| Formula | Symmetry | Functional | Average volume per atom [Å³ per atom] | measured |
|---|---|---|---|---|
| Sr3CaV4O12 | Cm | r2SCAN+U | 11.3 | - |
| Ca₃Au₄Si₂ | C2/m | DFT (r2SCAN) | 22.2 | - |
| Sc4Mg3 | I4/mmm | DFT (r2SCAN) | 23.9 | - |
| Cs₂Cu₂Si₈O₁₉ | P2₁/m | r2SCAN+U | 16.0 | - |
| Fe₂RhPt | Pmmm | DFT (r2SCAN) | 13.5 | - |
| PdGa₃Sn | P2₁/m | DFT (r2SCAN) | 18.6 | - |
| Sr₂Cu₃O₄Br₂ | I4/mmm | r2SCAN+U | 18.3 | volume 18.22 Å³/atom (diffraction) |
| strontium aluminum fluoride | I4/m | DFT (r2SCAN) | 12.7 | SrAlF5 (P21/c): volume 12.76 Å³/atom (295 K, diffraction) |